optB86b-vdW predicts that zincblende beryllium selenide in F-43m has a cell volume per atom of 17.2 Å3/atom.
rev-vdW-DF2 predicts that Nb3Se5Cl7 in P21/m has a ΔH_f of -1.11 eV per atom.
MACE-MPA-0 (a learned potential that was trained on PBE), at its own relaxed structure and not DFT's gives samarium monosulphide in Fm-3m a cell volume per atom of 22.8 Å3/atom. In experiments on SmS (Fm-3m), the volume is 23.15 Å³/atom (diffraction).
rev-vdW-DF2 gives CaTiSiO5 in C2/c a cell volume per atom of 11.6 Å3/atom. As measured, it has a volume of 11.49 Å³/atom (diffraction).
BLYP gives cubic Laves phase ZrCo2 a spin magnetic moment μ_S on the zirconium atom of 0.04 μB and a spin magnetic moment μ_S on the cobalt atom of 0.18 μB.
DD-RSH-CAM predicts that Tl2Te3 in Cc (on the r2SCAN+rVV10 structure) (remark: without spin–orbit coupling, which may invert its bands) has a theoretical electronic band gap of 0.63 eV. In the lab, Tl2Te3 (C2/c) shows a band gap of 0.68 eV.
LDA predicts that NaCl-type calcium selenide has an aggregate shear modulus of 37.9 GPa, a Young's modulus (isotropic average) of 93.1 GPa, an isotropic Poisson's ratio of 0.229, a second-order elastic constant C11 of 133 GPa, a second-order elastic constant C12 of 19.5 GPa and a second-order elastic constant C13 of 19.5 GPa.
revPBE predicts that A15 Ti3Ir has a net magnetization of 0.00 μB/atom.
r2SCAN+rVV10 predicts that rock-salt SrSe in Fm-3m has a frequency of the highest optical mode at Γ with LO–TO splitting of 206 cm-1 and an ω_LO(q → 0) of 206 cm-1. When SrSe (Fm-3m) is measured, the zone-centre LO phonon is 201 cm⁻¹.
an optimally tuned hybrid with spin-orbit coupling predicts that Li2WO3(TeO3) in P21/c (at the r2SCAN geometry) has a theoretical E_g^dir of 5.67 eV.
rev-vdW-DF2 gives Ga2Sn2S5 in Pna21 a theoretical electronic band gap of 1.57 eV. When Ga2Sn2S5 (orthorhombic) is measured, the band gap is 2.02 eV.
r2SCANh gives C15 ZrFe2 in Fd-3m a spin magnetic moment μ_S on the zirconium atom of 0.90 μB and a spin magnetic moment μ_S on the iron atom of 2.89 μB. In the lab, ZrFe2 (Fd-3m) shows an ordered moment of 0.32 μB (for Zr, opposite to the moments of iron, at 4.2 K, by polarised neutron diffraction, on a single crystal) and an ordered moment of 2.11 μB (single crystal, for Fe, 4.2 K, polarized and unpolarized neutron diffraction).
vdW-DF3-opt2 predicts that rocksalt lithium chloride in Fm-3m has a ΔH_f of -2.02 eV per atom. When LiCl (Fm-3m) is measured, the formation enthalpy is -2.116 eV/atom (cubic, 298 K).
HSEsol predicts that half-Heusler HfCoSb in F-43m has a second-order elastic constant C33 of 330 GPa, a second-order elastic constant C44 of 87.9 GPa and a second-order elastic constant C66 of 87.9 GPa.
rev-vdW-DF2 gives Ti2AlN in P63/mmc an aggregate shear modulus of 121 GPa, a Young's modulus (isotropic average) of 289 GPa, an isotropic Poisson's ratio of 0.199, a second-order elastic constant C11 of 317 GPa, a second-order elastic constant C12 of 70.1 GPa and a second-order elastic constant C13 of 93.6 GPa. In the lab, it shows a shear modulus of 112 GPa (ultrasonic pulse echo), a Young's modulus of 277 GPa (211 MAX phase) and a Poisson's ratio of 0.18 (MAX phase, hexagonal).
r2SCAN0 gives sulvanite Cu3NbS4 in P-43m a theoretical electronic band gap of 3.53 eV.
r2SCAN predicts that Re2C in P63/mmc has a cell parameter along the c axis of 9.841 Å. Experiment gives it a = 2.842, c = 9.858 Å (powder XRD).
mTASK predicts that chalcopyrite silver gallium diselenide in I-42d (at the r2SCAN geometry) has a theoretical electronic band gap of 1.61 eV. Experiment gives it a band gap of 1.74 eV (chalcopyrite, direct).
r2SCANh predicts that Yb2Ni12P7 in P-6 has a spin magnetic moment μ_S on the nickel atom of 0.26 μB.
HSEsol gives BaAl4Se7 in Pc a lattice parameter along the a axis of 7.611 Å, a lattice parameter b of 6.491 Å, a cell parameter along the c axis of 14.671 Å and a lattice angle β of 121.04 deg.
RPBE gives tetragonal lithium yttrium fluoride a frequency of the highest optical mode at Γ with LO–TO splitting of 526 cm-1.
r2SCAN+D4 gives Sm2Mn3Sb4S12 in C2/m a cell volume per atom of 21.7 Å3/atom. When Sm2Mn3Sb4S12 (C2/m) is measured, the volume is 22.05 Å³/atom (293 K, diffraction).
vdW-DF3-opt2 predicts that defect chalcopyrite mercury thiogallate has a ΔH_f of -0.57 eV per atom.
revPBE gives EuCdGeSe4 in Ama2 a lattice parameter along the a axis of 11.023 Å, a lattice parameter b of 10.918 Å and a cell parameter along the c axis of 6.818 Å. In the lab, it shows a = 10.752, b = 10.627, c = 6.674 Å (293 K, X-ray diffraction, on the paper's own axes).
r2SCAN, corrected for spin-orbit coupling gives mullite-type BiMn2O5 a ΔH_f of -1.81 eV per atom.
PBE0 gives B2 ScIr in Pm-3m a ΔH_f of -1.23 eV per atom. Measurements on it find a formation enthalpy of -0.9297 eV/atom (powder, direct synthesis calorimetry).
optB88-vdW predicts that ScNi in Pm-3m has a cell volume per atom of 15.6 Å3/atom. Experiment gives it a volume of 15.94 Å³/atom (diffraction).
BEEF-vdW predicts that hexagonal rhenium diboride in P63/mmc has a ΔH_f of -0.42 eV per atom.
RPBE predicts that thorium disilicide in P6/mmm has a ΔH_f of -0.60 eV per atom. Experimentally, ThSi2 (P6/mmm) has a formation enthalpy of -174.1 kJ/mol (hexagonal, 298 K).
AFQMC gives chalcopyrite copper aluminum sulfide in I-42d (at the r2SCAN geometry) (remark: in a supercell of 8 atoms, carried to the infinite crystal by the RPA) a cell volume per atom of 18.4 Å3/atom. As measured, CuAlS2 (I-42d) has a volume of 18.57 Å³/atom (diffraction).
PBE gives RbSc(SeO3)2 in P63mc a cell volume per atom of 17.9 Å3/atom. In the lab, RbSc(SeO3)2 (P63mc) shows a volume of 16.57 Å³/atom (298 K, diffraction).
PBE gives hexagonal close-packed osmium a bulk modulus B_0 of 400 GPa. Experimentally, Os (P63/mmc) has a bulk modulus of 418 GPa (hcp).